Simulation summary

mBJ gives ordered Na₀.₅Li₂.₅Sb [P3m1] a hole mass (harmonic mean over directions) of 0.543 m_e.

DFT (PBEsol) gives chalcopyrite silver gallium ditelluride an elastic constant C44 of 24.37 GPa, a highest zone-centre vibration of the computed cell of 199.8 cm⁻¹, a Poisson's ratio (Hill average) of 0.336, a longitudinal speed of sound in a polycrystal of 3.489 km/s, a transverse speed of sound in a polycrystal of 1.734 km/s and an elastic Debye temperature of 186.8 K. When AgGaTe2 (I-42d) is measured, the longitudinal speed of sound is 2.99 km/s and the Debye temperature is 212 K (chalcopyrite).